r²SCAN+rVV10 predicts that Mg4Cu3AgSb4 in I-4c2 has a V/N of 20 Å^3/atom. DFT (r2SCAN) gives TiFe₄Co₂Al₂Si₃ in P-3m1 a V/N of 11 Å^3/atom. DFT (r2SCAN) predicts that Fe₂Al₃Te₂ in P2/m has a V/N of 21 Å^3/atom. hybrid DFT (HSE06) predicts that WRuGe in F-43m has a V/N of 17 Å^3/atom. r²SCAN+rVV10 gives CuHgCd₂AlTe₅ in P1 a V/N of 31 Å^3/atom. DFT (r2SCAN) gives W₅Pd₂Si₁₀Bi₂ in I4/mmm a V/N of 15 Å^3/atom. DFT (r2SCAN) gives Ti2NbCN2 in R-3m a V/N of 10 Å^3/atom. DFT (r2SCAN) predicts that FeRuSi2 in P21 has a V/N of 12 Å^3/atom. r²SCAN+rVV10 predicts that Ta₁₈Pt₂AlSb₃ in P-3 has a V/N of 18 Å^3/atom. DFT (r2SCAN) gives In3Se4 in C2/m a V/N of 28 Å^3/atom. DFT (r2SCAN) gives Au in P-3c1 a V/N of 18 Å^3/atom. Experimentally, Au (Fm-3m) has a volume of 16.88 Å³/atom (293 K, diffraction). r²SCAN+U predicts that trirutile CoTa₂O₆ has a V/N of 11 Å^3/atom. Measurements on it find a volume of 11.43 Å³/atom (diffraction). r²SCAN+rVV10 predicts that NaAl(CN₂)₂ in Pnma has a V/N of 12 Å^3/atom. DFT (PBEsol) gives LaSi₂ in P6/mmm a V/N of 21 Å^3/atom. r²SCAN+D4 predicts that WSeS in P-3m1 has a V/N of 19 Å^3/atom. r²SCAN+rVV10 predicts that β-V₂O₅ has a V/N of 11 Å^3/atom. In experiments on V2O5 (Pmmn), the volume is 12.80 Å³/atom (292 K, diffraction). DFT (r2SCAN) gives LiNbCoGa in F-43m a V/N of 13 Å^3/atom. HSEsol gives LaAc₃Si₃ in R3c a V/N of 31 Å^3/atom. DFT (r2SCAN) gives Sr₂Pd₉Sb₃ in C2/c a V/N of 19 Å^3/atom. r²SCAN+rVV10 gives Ca₂ZnC₆ in P-3m1 a V/N of 14 Å^3/atom. r²SCAN+rVV10 predicts that Zn₃BeSe₄ in I-42m has a V/N of 21 Å^3/atom. r²SCAN+U predicts that Li₃Ag₄Fe₂Cr₃O₁₆ in Cm has a V/N of 12 Å^3/atom. r²SCAN+U predicts that Mn₅Ti₃Ge₂O₂₀ in P2/c has a V/N of 9 Å^3/atom. r²SCANh predicts that ordered Ge₀.₇₅Si₀.₂₅O₂ in P2₁/c has a V/N of 9 Å^3/atom. r²SCAN+rVV10 gives (Se6)(Te3Se3) in R3 a V/N of 29 Å^3/atom. hybrid DFT (HSE06) predicts that NaLuMg₆S₈ in Immm has a V/N of 18 Å^3/atom. r²SCAN+rVV10 predicts that Mg4Pt3Cd in Im-3m has a V/N of 16 Å^3/atom. DFT (r2SCAN) gives Sc₂NbN₃ in I4/mmm a V/N of 11 Å^3/atom. DFT (r2SCAN) predicts that Ca₂TiTa₂N₅ in R3m has a V/N of 12 Å^3/atom. DFT (r2SCAN) gives Al2CN in P-4m2 a V/N of 11 Å^3/atom. r²SCAN+rVV10 gives periclase (MgO) a V/N of 9 Å^3/atom. In experiments on MgO (Fm-3m), the volume is 9.35 Å³/atom (300 K, diffraction). r²SCAN+rVV10 gives RaPrCuS₃ in Cmcm a V/N of 25 Å^3/atom.